formula & symmetry & case & method & remark & ρab (phonon-limited, 300 K) [uOhm cm] & phonon-limited electrical resistivity ρc at 300 K [uOhm cm] & electron-phonon coupling strength λ & conduction-electron mean free path at 300 K [nm] & measured \\
\hline
HfTaB4 & P6/mmm & with the lattice vectors of HfZrB4 & PBEsol & - & 7.819 & 9.314 & 0.430 & 11.78 & - \\
WPd6Zn & P4/mmm & - & r2SCAN & - & 33.98 & 80.59 & 0.253 & 8.737 & - \\
TiTaW2Mo4 & R-3m & - & r2SCAN & - & 5.583 & 5.379 & 0.250 & 15.23 & - \\
Ta2Se & P4/nmm & - & PBEsol & - & 93.63 & 145.2 & 0.980 & 3.306 & electron–phonon coupling constant = 0.61 (layered tetragonal, tP6, ceramic, by McMillan's formula, heat capacity with McMillan equation) \\
Ti4CN3 & R-3m & - & PBEsol & - & 14.91 & 17.47 & 0.543 & 5.532 & - \\
NbVN2 & P3m1 & with the lattice vectors of NbAlN2 & PBEsol & - & 110.3 & 78.45 & 1.275 & 1.569 & - \\
body-centered cubic potassium metal & - & -2% biaxial strain parallel to (001) & PBEsol & - & 5.723 & 5.609 & 0.129 & 38.49 & unstrained K (Im-3m): resistivity = 6.29 μΩ cm (273 K, electrical conductivity), electron–phonon coupling constant = 0.11 (point-contact (transport-like) lambda, free-electron model, point-contact spectroscopy); unstrained K (bcc, Im-3m): resistivity = 7 μΩ cm \\
NbZn2Ag & P4/mmm & - & r2SCAN & - & 10.89 & 20.01 & 0.321 & 10.09 & - \\
TiCu2Al & P4mm & - & r2SCAN & - & 22.96 & 18.83 & 0.420 & 6.024 & - \\
Ti2MoAlC2 & P63mc & - & r2SCAN & - & 35.18 & 75.39 & 0.327 & 5.161 & - \\
RuPtAl2 & P4/mmm & - & r2SCAN & - & 2.726 & 3.726 & 0.079 & 76.30 & - \\
BaIr & P63/mmc & - & r2SCAN & doubtful & 76.26 & 3.142 & 0.415 & 17.36 & - \\
ZrRuIr6 & P4/mmm & - & r2SCAN & - & 16.12 & 14.93 & 0.419 & 5.545 & - \\
LaPtGa3 & I4mm & - & r2SCAN & - & 24.58 & 32.93 & 0.518 & 6.368 & - \\
Mg3Y3CuSi2 & P-62m & - & PBEsol & doubtful & 86.65 & 36.85 & 0.137 & 12.19 & - \\
MgPt4PdSb & P4/mmm & - & r2SCAN & - & 10.32 & 9.888 & 0.200 & 17.10 & - \\